Simulation summary

Compound, Space group, System, measured, Method, Remark, Result
KNO3, #160, -, "volume = 15.04 Å³/atom (123 K, diffraction)", r2SCANh, -, volume 15 Å³ per atom
silver tantalum sulfide (Ag3TaS4), #217, -, -, r²SCAN, -, calculated energy gap 1.4 eV
Nd2O2S, P-3m1, -, -, HSE06, 4f levels left out, calculated direct band gap 4.48 eV
hafnium oxide (HfO2), #31, -, -, HSE06, -, total magnetic moment per atom 0.0 Bohr magnetons per atom
LuPO4, #88, -, LuPO4 (I41/amd): volume = 11.45 Å³/atom (diffraction), "PBEsol, at 300 K with vibrations", -, mean atomic volume at T = 300 K from the PBEsol functional with lattice vibrations 10.44 Å³ per atom
europium aluminum telluride (EuAl2Te4), #97, -, -, r²SCAN, -, calculated direct band gap 0.69 eV
sodium calcium yttrium sulfide (NaCaYS3), #44, -, -, r²SCAN, -, E_form -2.2 eV/atom
TlCuS, P213, -, -, r2SCAN+rVV10, -, volume 21 Å³ per atom
Mg2B2O5, P-1, -, -, r²SCAN, -, total magnetic moment per atom 0.0 Bohr magnetons per atom
lutetium copper oxide (LuCuO2), #166, -, -, r²SCAN, -, crystal density 7.76 g/cc; energy above the lowest-energy combination of other phases 31 meV per atom; cohesive energy 6.05 eV/atom
lithium yttrium zirconium oxide (LiYZrO4), #13, -, -, r²SCAN, -, total magnetic moment per atom 0.0 Bohr magnetons per atom
Ba-Pd-In compound BaPdIn2, #63, -, -, r²SCAN, -, shear modulus G 22 GPa; elastic modulus 56 GPa
BaLaCuO2(BO3), #100, -, -, r²SCAN, -, total magnetic moment per atom 0.0 Bohr magnetons per atom
magnesium platinum oxide (MgPt3O6), #65, -, -, r²SCAN, -, volume 11 Å³ per atom
CsCu2AsO4, #140, -, -, r²SCAN, -, calculated energy gap 1.9 eV
cobalt beryllium phosphide (Co3BeP2), #4, no spin, -, r²SCAN, -, E_form -0.3 eV/atom